Computed values

chalcopyrite copper gallium sulfide (I$\bar{4}$2d, #122); r2SCAN, at 300 K with vibrations; volume: 18.8 Å³ per atom [experiment: volume 18.75 Å³/atom (diffraction)]
CaV$_2$O$_6$ (calcium metavanadate) (C2/m, #12), on the r2SCAN structure; DD-r2SCANH; computed least direct gap: 5.74 eV
Ag$_5$CsTe$_3$ (P4$_2$/mnm, #136); PBE0; computed band gap: 1.35 eV
Cu$_2$SrO$_2$ (I4$_1$/amd, #141); rev-vdW-DF2; computed least direct gap: 1.89 eV [experiment: band gap 3.3 eV (298 K)]
Cs$_4$GeP$_4$Se$_{12}$ (Pca2$_1$, #29); LDA; computed band gap: 1.17 eV [experiment: Cs4GeP4Se12 (orthorhombic): band gap 2.0 eV]
rock-salt silver bromide; r2SCAN+rVV10; static permittivity: 11.2 [experiment: static permittivity 12.4 (bromirite)]
CrBr3 (R-3); PBE+U; spin moment of Cr: 3.04 μB [experiment: ordered moment 2.83 μB (rhombohedral BiI3 type, for Cr, polarized neutron diffraction)]
hexagonal close-packed magnesium; HSEsol; elastic constant C33: 73.7 GPa; elastic constant C44: 22.8 GPa; elastic constant C66: 17.9 GPa [experiment: C33 61.5 GPa (hexagonal, single crystal, 298 K), C44 16.4 GPa (experimental value quoted from the AIP Handbook), C66 16.8 GPa (hcp, single crystal)]
thenardite (sodium sulphate); HSEsol; energy of formation: -1.96 eV per atom [experiment: formation enthalpy -1387 kJ/mol (thenardite)]
rock-salt AgF (Fm-3m); rev-vdW-DF2 (remark: the same as its TO mode, since it is a metal in this method); LO phonon at Γ: 182 cm⁻¹ [experiment: zone-centre LO phonon 9.6 THz, or 320 cm⁻¹ (NaCl structure)]
rock-salt tantalum nitride; revPBE+D3; volume: 10.4 Å³ per atom [experiment: TaN (P6/mmm): volume 11.28 Å³/atom (diffraction)]
LiH (Fm-3m); B3LYP; static permittivity: 16.3 [experiment: static permittivity 12.9 (table mostly at 300 K)]
NaGe$_3$P$_3$ (Pmc2$_1$, #26), on the r2SCAN structure; HSE06 with spin-orbit coupling; computed band gap: 1.80 eV [experiment: band gap 2.06 eV (powder, diffuse reflectance)]
YCu2 (Imma); r2SCAN+rVV10; volume: 17.4 Å³ per atom [experiment: volume 18.07 Å³/atom (diffraction)]
LiOH (lithium hydroxide) (P4/nmm, #129); PBEsol; volume: 8.8 Å³ per atom [experiment: volume 9.08 Å³/atom (diffraction)]
Ba2YCu3O7 (Pmmm); revPBE; volume: 14.0 Å³ per atom [experiment: volume 13.24 Å³/atom (diffraction)]
face-centered cubic iridium; r2SCAN+D4; volume: 14.1 Å³ per atom [experiment: volume 14.15 Å³/atom (diffraction)]
Na$_3$Li(SO$_4$)$_2$·6H$_2$O (R3c, #161); B3LYP; energy of formation: -1.42 eV per atom
B2 ruthenium aluminide (Pm$\bar{3}$m, #221); PBEsol; isotropic shear modulus: 115 GPa; isotropic Young's modulus: 293 GPa; isotropic Poisson's ratio: 0.279; elastic constant C11: 340 GPa; elastic constant C12: 162 GPa; elastic constant C13: 162 GPa [experiment: shear modulus 106 GPa (polycrystal, experimental column of Table 8), Young's modulus 271 GPa (polycrystal, experimental column of Table 8), Poisson's ratio 0.28 (polycrystal, experimental column of Table 8)]
B20 CoSi (P213); revPBE+D3; net moment: 0.00 μB per atom
ilmenite iron(II) titanate; vdW-DF3-opt2; lattice constant a: 5.048 Å; lattice constant c: 13.935 Å [experiment: a = 5.09, c = 14.06 Å (E2_2)]
cubic boron antimonide; PBE; lattice constant a: 5.272 Å
Sr$_2$Si$_5$N$_8$ (Pmn2$_1$, #31); r2SCAN; computed least direct gap: 3.76 eV [experiment: optical gap 4.68 eV (at an unstated temperature, by diffuse reflection, on a powder)]
α-tungsten hexachloride; vdW-DF3-opt2; lattice constant a: 6.020 Å; lattice constant c: 16.523 Å [experiment: a = 6.088, c = 16.68 Å (α)]